Simulation summary

IrPtCuAl<sub>3</sub> (Pmm2, orthorhombic) by r²SCAN => V/N 16.4 Å^3/atom
Y<sub>3</sub>HfO (Pm-3m, cubic) by AM05 => V/N 21.6 Å^3/atom
NiIn<sub>4</sub>Ag (P4/mmm, tetragonal), +0.5% biaxial strain in the (001) plane by GGA-PBEsol => V/N 20.2 Å^3/atom
Mg2ZrGeO6 (R3) by GGA-PBEsol => V/N 10.5 Å^3/atom
CrRu3 (Pm-3m) by BEEF-vdW => V/N 13.5 Å^3/atom
LiFeI<sub>4</sub> (P2/m, monoclinic), spins alternating (010) planes by rev-vdW-DF2 => V/N 31.1 Å^3/atom
Cu5AgP (P4/mmm) by r²SCAN => V/N 13.2 Å^3/atom
CdMg<sub>4</sub>Se<sub>3</sub>Te<sub>2</sub> (Cm, monoclinic) by BEEF-vdW => V/N 30.5 Å^3/atom
Mo<sub>4</sub>V (I4/m, tetragonal) by PET-OMat-S (machine-learned potential) => V/N 15.3 Å^3/atom
RuInO<sub>4</sub> (P2<sub>1</sub>/c, monoclinic), +1.5% biaxial strain in the (001) plane by r²SCAN => V/N 12.0 Å^3/atom
VCo (Pm-3m) by DFT-LDA => V/N 11.3 Å^3/atom
CuAl<sub>6</sub> (I4/mmm, tetragonal), -0.75% biaxial strain in the (001) plane by r²SCAN => V/N 15.0 Å^3/atom
Mg<sub>5</sub>ZnSSe<sub>5</sub> (R3, rhombohedral) by GGA-PBEsol => V/N 24.9 Å^3/atom
CoCu2 (P-3m1) by GGA-PBEsol => V/N 11.1 Å^3/atom
α-CF<sub>4</sub>, at 2 GPa by PBEsol+D3(BJ) => V/N 10.6 Å^3/atom [measured: CF4 (C2/c) at ambient pressure: volume = 13.32 Å³/atom (diffraction)]
Ca<sub>4</sub>P<sub>2</sub>ClI (R-3m, rhombohedral) by r²SCAN => V/N 27.7 Å^3/atom